Crystal; Space group; System; Functional; Remark; Result; measured
Fe-Co-Ni compound Fe2CoNi; P4/mmm, #123; at 5 GPa; PBEsol; -; "a 2.864 angstrom; lattice parameter c 15.70 angstrom; density 8.868 g/cm^3; average nearest-neighbor distance 2.408 angstrom; minimum first-shell distance around Fe 2.396 angstrom; longest Fe bond length in the first coordination shell 2.864 angstrom"; -
niobium molybdenum hafnium sulfide NbMo2HfS8; P-6m2, #187; -; vdW-DF-cx; -; average volume per atom 18.8 Å³/atom; -
cubic perovskite BaMoO3; Pm-3m, #221; -2% biaxial strain in the (110) plane; PBEsol; -; "E_strain 11.32 meV per atom; mean in-plane stress (negative in compression) -7.160 GPa"; -
ordered HgS0.25Se0.75; P3m1, #156; -1.2% biaxial strain in the (0001) plane; r2SCAN; -; average volume per atom 28.4 Å³/atom; -
Fe; I4/mmm, #139; +1.6% uniaxial strain along [100]; LDA; -; average volume per atom 10.1 Å³/atom; unstrained Fe (Im-3m): volume = 11.73 Å³/atom (diffraction)
TiCu2Al; P4mm; -; r2SCAN; -; average volume per atom 13.6 Å³/atom; TiCu2Al (Fm-3m): volume = 13.66 Å³/atom (diffraction)
MoSSe; P63mc; +2.4% biaxial strain in the (0001) plane, other dimensions held; GFN1-xTB (tight binding); doubtful: it relaxed to a cell whose proportions differ from the given one's by over 8%; computed band gap 0.80 eV; MoSSe (Janus 1H monolayer, P3m1): optical gap = 1.75 eV (monolayer, 77 K, photoluminescence)
GeSi2O6; C2; -1.5% uniaxial strain along [001]; PBEsol; doubtful; hole effective mass m_h* harmonically averaged over directions 3.252 mₑ; -